Calculated properties

* orthorhombic NaLi₅H₄At₂ [C222, no. 21]: HISS calculated E_gap 4.3 eV
* A15 Nb₃Ir, (001) biaxial strain, ε = +1%: vdW-DF3-opt1 calculated E_gap 0.0 eV [experiment: unstrained Nb3Ir (Pm-3n): band gap = 0 eV (a metal, no gap)]
* orthorhombic TaNi₅ [Cmmm, no. 65]: HSE12s calculated E_gap 0.0 eV
* orthorhombic Au₃Zn [Cmmm, no. 65]: HSE03 calculated E_gap 0.0 eV
* cubic silver(I) bromide [F-43m, no. 216]: r2SCANh calculated E_gap 2.2 eV [experiment: AgBr (NaCl structure, Fm-3m): band gap = 2.6 eV (298 K)]
* orthorhombic CdBeSSe [Pmn2₁, no. 31]: HLE16 calculated E_gap 3.1 eV
* Zn5SSe4 [R3m], +2.4% biaxial strain in the (11-20) plane: DD-RSH-CAM calculated E_gap 2.6 eV [experiment: ZnS0.2Se0.8 (P63mc): band gap = 2.84 eV (nanostructure, UV-vis absorption edge)]
* monoclinic Ca₂MgSe₃ [Cc, no. 9]: r2SCANh calculated E_gap 4.0 eV